Calculated properties

AuInAl [No. 166]
functional: DFT (r2SCAN)
formation energy from the elements: -0.4 eV/atom

LiCa₂AlC₂ [No. 72]
functional: DFT (r2SCAN)
theoretical E_gap: 0.9 eV

HfCo₈ [No. 139]
functional: DFT (r2SCAN)
magnetization M: 1.4 μB/atom

Ba₂CaLa₂Ce₃O₁₂ [No. 38]
functional: DFT (r2SCAN)
bulk modulus K: 101 GPa

BaCdOS [No. 63]
functional: DFT (r2SCAN)
theoretical smallest valence-to-conduction band separation at the same k-point: 2.21 eV

rutile TiO₂ [No. 136]
functional: r2SCANh
average volume per atom: 10 Å³ per atom
measured: volume 10.41 Å³/atom (diffraction)

La₈LuSc₅Al₂O₂₄ [No. 2]
functional: DFT (r2SCAN)
remark: without LO-TO splitting
top zone-centre optical mode: 702 cm⁻¹

Ga₂As₂H₂ICl [No. 156]
functional: HSEsol
theoretical E_gap: 1.3 eV

LiCu [No. 166]
functional: DFT (r2SCAN)
bulk modulus K: 54 GPa

Sr₃Mg₂CdZn₃Sb₆ [No. 8]
functional: Meep, on r2SCAN with the gap of HSE06
wire-grid polarizer extinction ratio at 365 nm: 64.8 dB
wire grid polarizer transmission (365 nm): 58 %

Na₃BSe₃ [No. 14]
functional: hybrid DFT (HSE06)
frequency of the highest optical mode at Γ calculated with the HSE06 hybrid functional, neglecting LO–TO splitting: 738 cm⁻¹
HSE06 integrated intensity of the strongest infrared band: 505 km/mol per formula unit
total IR intensity per unit volume (HSE06): 11.51 km/mol per Å³
HSE06 IR intensity ratio I_max/ΣI: 27 %
wavenumber of the most intense infrared band calculated with HSE06: 721 cm⁻¹

CuGaSnTe₄ [No. 82], temperature: 300
functional: Boltzmann equation in r2SCAN
average κL at 300 K (BTE, r2SCAN): 3.93 W/(m·K)
lowest principal lattice thermal conductivity at 300 K from the phonon Boltzmann equation with r2SCAN force constants: 3.86 W/(m·K)
anisotropy factor κ_lat(max)/κ_lat(min) at T = 300 K from the BTE with the r2SCAN meta-GGA: 1.05
average phonon linewidth-to-frequency ratio at 300 K from the Boltzmann transport equation with r2SCAN: 1.67 %
fractional contribution of intermode tunnelling to κph at T = 300 K from the phonon Boltzmann equation in r2SCAN: 1.01 %

InGaN₂ [No. 122], temperature: 300, bands: hse06, carriers: holes, doping: 19
functional: strained cells' stresses (r2SCAN+rVV10)
longitudinal modulus used as AMSET input: 273 GPa

Mn₂NiBe [No. 129]
functional: DFT (r2SCAN)
average volume per atom: 12 Å³ per atom

NaTaNb₂O₅F₆ [No. 15]
functional: r2SCANh
electronic dielectric constant: 2.98
min ω_opt(Γ): 28 cm⁻¹
highest Γ-point phonon frequency including LO–TO splitting: 963 cm⁻¹

stillwellite-type LaSiBO₅ [No. 144]
functional: r2SCAN, at 300 K with vibrations
r2SCAN volume at 300 K including vibrational effects: 11.64 Å³ per atom
measured: volume 11.33 Å³/atom (diffraction)

SrScS₂ [No. 166]
functional: DFT (r2SCAN)
magnetization M: 0.0 μB/atom

Mg₄Ti₇VO₁₆ [No. 166], wavelength: 633, thickness: 10
functional: r2SCAN, for the best-conducting or the mean polarisation
remark: above a zero of ε1 at 0.42 eV that is too damped to count
energy of the lowest-lying plasmon mode for the most conducting or the mean polarization: 2.08 eV

Sr₆Mg₂₃Zn [No. 225]
functional: DFT (r2SCAN)
mean linear thermal expansion coefficient at 300 K within the full quasi-harmonic approximation (r2SCAN): 21.0 ×10⁻⁶ K⁻¹
fraction of the positive contribution to thermal expansion canceled by modes with negative Grüneisen parameters at 300 K (r2SCAN): 4 %
high-temperature limit of αK_T calculated with r²SCAN: 1.78 MPa/K

LuCo₂Si₂ [No. 129]
functional: DFT (r2SCAN)
bulk modulus K: 169 GPa

Y2Rh3Cu [R-3m], spin-orbit: if heavy
functional: DFT (r2SCAN)
logarithmic average phonon frequency ω_log in r2SCAN, including any spin-orbit correction: 13.0 meV
clean-limit London penetration depth (r2SCAN, with any spin-orbit correction): 57 nm
intrinsic coherence length ξ0 (r²SCAN, SOC-corrected where applicable): 1784 nm
λep⟨(ħω)²⟩ in r²SCAN, including any correction for spin–orbit coupling: 93 meV²

chalcopyrite CuGaTe₂
functional: HSE06+D3
theoretical E_gap: 1.6 eV
measured: band gap 1.2 eV

Ti₆C₂N [No. 136]
functional: DFT (r2SCAN)
calculated density: 4.68 g/cm^3
energy relative to competing phases: 4 meV per atom
cohesive energy: 6.33 eV/atom
density of states at the Fermi level: 0.57 per eV per atom

LiZnNbO₄ [No. 74]
functional: r2SCANh
magnetization M: 0.0 μB/atom